crystal, space group, case, theory, remark, result, observed
Sc2Ru3Sn, Cmmm, -, r²SCAN+SOC, -, average DOS within approximately ±0.2 eV of the Fermi level 0.651 states/eV per atom, -
Cs₂PdS₂, "Immm, No. 71", -, r²SCAN, -, lattice parameter a 3.716 angstrom; b lattice parameter 7.561 angstrom; c-axis lattice parameter 10.45 angstrom; density 4.937 g/cm^3; nearest-neighbor distance averaged over all atoms 2.855 angstrom, -
Mg₂SiO₄, "I4̄2d, No. 122", at 1.5 GPa, r²SCAN, -, calculated E_gap 5.59 eV, Mg2SiO4 (Pnma) at ambient pressure: optical gap = 8.4 eV (optical absorption and reflectivity)
Sn₃TeSeI₂, "Cm, No. 8", -, r²SCAN, doubtful, m_e* 0.66 m₀, -
Hf₄Ru, "I4/m, No. 87", -, PET-MAD-S 1.6 (machine-learned potential), -, mean atomic volume 20.1 A^3/atom, -
Ga₄P₃As, "R3m, No. 160", -, HSE06, -, calculated smallest direct gap 2.095 eV, -
Li2BaTiO4, I-42m, +1.5% uniaxial strain along [001], PBEsol, -, mean atomic volume 13.1 A^3/atom, -
In₃GaAl₂As₆, "P3m1, No. 156", -, r²SCAN+D4, -, calculated E_gap 0.47 eV, -
Ba₂NiSbO₆, "Fm3̄m, No. 225", -, PBEsol, -, "speed of sound (longitudinal, polycrystalline) 6.161 km/s; speed of sound (shear waves, polycrystal) 3.563 km/s; Θ_D (elastic) 504.4 K", -
Mn₂FeIn, "P4/mmm, No. 123", -, BEEF-vdW, doubtful: it relaxed to a cell whose proportions differ from the given one's by over 8%, mean atomic volume 15.3 A^3/atom, -
Mg₄SiGe, "R3̄m, No. 166", -, HSE06, -, calculated smallest direct gap 1.353 eV, -
Ba₂AgAuAs₂, "P6̄m2, No. 187", -, OFR2, -, formation energy -0.95 eV/atom, -